Computed values

Calculations on BaCd2P2 (space group P-3m1) with HSE06@PBE yield a calculated direct gap E$_{g}$,dir of 1.395 eV. In experiments on it, the band gap is 1.46 eV (powder, photoluminescence).
With HSE06+D3, we obtain for BiNS$_{2}$F$_{6}$ (space group Cmmm) (+0.75% shear strain between [100] and [010]) a calculated direct gap E$_{g}$,dir of 3.065 eV, an E$_{strained}$ − E$_{unstrained}$ of 0.023 meV/atom and a τ of 0.037 GPa.
Calculations on Zn$_{5}$CdS$_{4}$Te$_{2}$ (space group R3) with LDA yield a calculated direct gap E$_{g}$,dir of 1.049 eV.
Calculations on BiKSTe (space group R3m) with r2SCAN yield a calculated direct gap E$_{g}$,dir of 1.779 eV.
With HSE06, we obtain for ordered Cd$_{0.6}$Mg$_{0.4}$Se$_{0.8}$Te$_{0.2}$ (space group Imm2) a calculated direct gap E$_{g}$,dir of 1.684 eV and a directionally averaged hole effective mass (harmonic mean) of 0.494 m_0.
With TASK, we obtain for Mg4SnSiO8 (space group P3m1) (+1% uniaxial strain along [1-100]) a calculated direct gap E$_{g}$,dir of 4.685 eV.
Calculations on CaLaAlS4 (space group P21/m) with r2SCAN yield a calculated direct gap E$_{g}$,dir of 2.348 eV.
Calculations on C$_{3}$H$_{6}$NSb (space group C2/c) with DD-RSH-CAM yield a calculated direct gap E$_{g}$,dir of 5.841 eV.
With HSE06+D3, we obtain for C$_{18}$Br$_{2}$F$_{10}$N$_{2}$S$_{2}$ (space group P2$_{1}$/c) (at 2 GPa) a calculated direct gap E$_{g}$,dir of 2.942 eV.
With HSE06, we obtain for CaMgTi$_{4}$O$_{10}$ (calcium magnesium titanium oxide) (space group Amm2) (+1% uniaxial strain along [001], other dimensions held) a calculated direct gap E$_{g}$,dir of 4.700 eV and a directionally averaged hole effective mass (harmonic mean) of 2.072 m_0.
Calculations on K2PdSe2 (space group Cmc21) (on the lattice of K2PdS2) with HSE06 yield a calculated direct gap E$_{g}$,dir of 2.465 eV and a median energy of optical excitations of 5.744 eV.
Calculations on ordered CaZnS$_{1.5}$Se$_{0.5}$ (space group P3m1) with GLLB-SC yield a calculated direct gap E$_{g}$,dir of 2.844 eV.
Calculations on Cl (space group Cmce) with QSGW yield a calculated direct gap E$_{g}$,dir of 7.574 eV.
With GW (G₀W₀@HSE06), we obtain for urea (CH$_{4}$N$_{2}$O) (at 2 GPa) a calculated direct gap E$_{g}$,dir of 8.517 eV. In experiments on CH4N2O (P-421m) at ambient pressure, the optical gap is 6.18 eV (optical data).
With HSE06+D3(BJ), we obtain for C$_{6}$H$_{6}$N$_{2}$O$_{2}$Te (space group P-1) a calculated direct gap E$_{g}$,dir of 3.045 eV and a directionally averaged hole effective mass (harmonic mean) of 2.098 m_0.
Calculations on Ba2In2O5 (space group Ima2) (-1% uniaxial strain along [010]) with LDA yield a calculated direct gap E$_{g}$,dir of 0.904 eV. In the lab, Ba2In2O5 (Ima2) shows an optical gap of 2.94 eV (at an unstated temperature, by diffuse reflectance spectroscopy, on a polycrystal).
With HSE06, we obtain for Cd6S2SeTe3 (space group P3m1) a calculated direct gap E$_{g}$,dir of 0.865 eV.
With WC, we obtain for LiCs$_{2}$NF$_{6}$ (space group Fm-3m) (at 9 GPa) a calculated direct gap E$_{g}$,dir of 3.079 eV.
Calculations on Mg$_{6}$S$_{5}$Te (space group C2) with LDA yield a calculated direct gap E$_{g}$,dir of 2.325 eV.
With HSE06, we obtain for CuCs$_{5}$O$_{2}$Te (space group P4/mmm) a calculated direct gap E$_{g}$,dir of 1.950 eV.
With GW (G₀W₀@PBE), we obtain for ordered Hf$_{0.75}$Zr$_{0.25}$O$_{2}$ (space group P-4m2) (-1% biaxial strain in the (110) plane) a calculated direct gap E$_{g}$,dir of 6.035 eV.
With HSE12s, we obtain for Ti$_{2}$ZnBr$_{4}$ (titanium zinc bromide) (space group C2/m) a calculated direct gap E$_{g}$,dir of 0.588 eV.
Calculations on beta-Y2NCl3 (space group C2/m) with LDA yield a calculated direct gap E$_{g}$,dir of 2.531 eV.
Calculations on ST12 germanium (-1.5% biaxial strain in the (100) plane) with TASK yield a calculated direct gap E$_{g}$,dir of 1.130 eV.